DFT results

Calculations on NaLi4Mg4Zn6Al5Te20 (I-4) with DFT-r2SCAN yield a bulk modulus K of 38 GPa. Calculations on ZrZnSi (#62) with DFT-r2SCAN yield a bulk modulus K of 132 GPa. With DFT-r2SCAN, we obtain for HoNi4Tl (#216) a ΔE_f of -0.3 eV/atom. Calculations on SrTaO3 (#62) with DFT-r2SCAN yield a ΔE_f of -3.1 eV/atom. As measured, Sr2CaMoO6 (P21/c) has a band gap of 2.7 eV (powder, diffuse reflectance). With DFT-HSE06, we obtain for Sr2CaMoO6 (P21/c) a calculated energy gap of 3.8 eV. With DFT-r2SCAN, we obtain for Co9PtAl5Te2 (#107) a density of 7.99 g/cm³, an energy above the lowest-energy combination of other phases of 165 meV per atom, a cohesion energy of 4.41 eV/atom and a D(E_F) of 0.34 per eV per atom. With the study of a defect in HSE06 (with r2SCAN+rVV10's lattice and size correction), we obtain for Ge on Al's site in Al2Te2S (Cc) a Ge donor level below the conduction band minimum (HSE06) of 1.52 eV, an E_A − E_VBM of the defect (HSE06) of 1.92 eV and a depth of the deepest CTL from the closest band edge (HSE06 hybrid functional) of 1.52 eV. With DFT-r2SCAN, we obtain for CoAlO3 (#14) a density of 5.25 g/cm³ and a cohesion energy of 5.67 eV/atom. With DFT-r2SCAN, we obtain for the Ta13O33(10-1) surface (#5) (on: anion) an E_ads(H) on an anion of -2.43 eV. With r2SCAN+rVV10, we obtain for Cs3Ga13As10 (#200) a volume per atom of 24 Å3/atom. With DFT-r2SCAN, we obtain for the SrYPd6B(110) surface (#216) a γ_surf of 1.4 J/m2. With r2SCAN+rVV10, we obtain for RaTi3Bi5 (P6/mmm) a bulk modulus K of 47 GPa. With r2SCAN+rVV10, we obtain for CsTl3F4 (#6) a density of 7.63 g/cm³, an energy above the lowest-energy combination of other phases of 37 meV per atom and a cohesion energy of 3.53 eV/atom. With r2SCAN+rVV10, we obtain for RbScTe2 (R-3m) a volume per atom of 34 Å3/atom. Calculations on Nb2MoB2 (P4/mbm) with DFT-r2SCAN yield a shear elastic modulus of 197 GPa and an elastic modulus (E) of 477 GPa. Calculations on Lu2ScAlO6 (P21/c) with DFT-HSE06 yield a calculated energy gap of 6.5 eV. Calculations on HfSnB (#166) with DFT-r2SCAN yield a ΔE_f of -0.6 eV/atom. With DFT-r2SCAN, we obtain for Lu3Hf2N4 (#164) a bulk modulus K of 190 GPa. With r2SCAN+U, we obtain for AuV2O6 (#2) a calculated direct band gap of 1.13 eV. Calculations on SmMgSi (#139) with DFT-r2SCAN (remark: 4f moments left out) yield a magnetization M of 0.0 μB/atom. Calculations on the BaIrSi3(112) surface (#107) with DFT-r2SCAN yield a γ_surf of 0.9 J/m2. Calculations on the W4ReB2P(001) surface (#140) with DFT-r2SCAN yield a γ_surf of 2.3 J/m2. Calculations on Os2Al2Si (#123) with DFT-r2SCAN yield a volume per atom of 13 Å3/atom. With DFT-r2SCAN, we obtain for the Hf2Ta4Rh5Ir2Sb7(1-10) surface (#1) a γ_surf of 1.7 J/m2.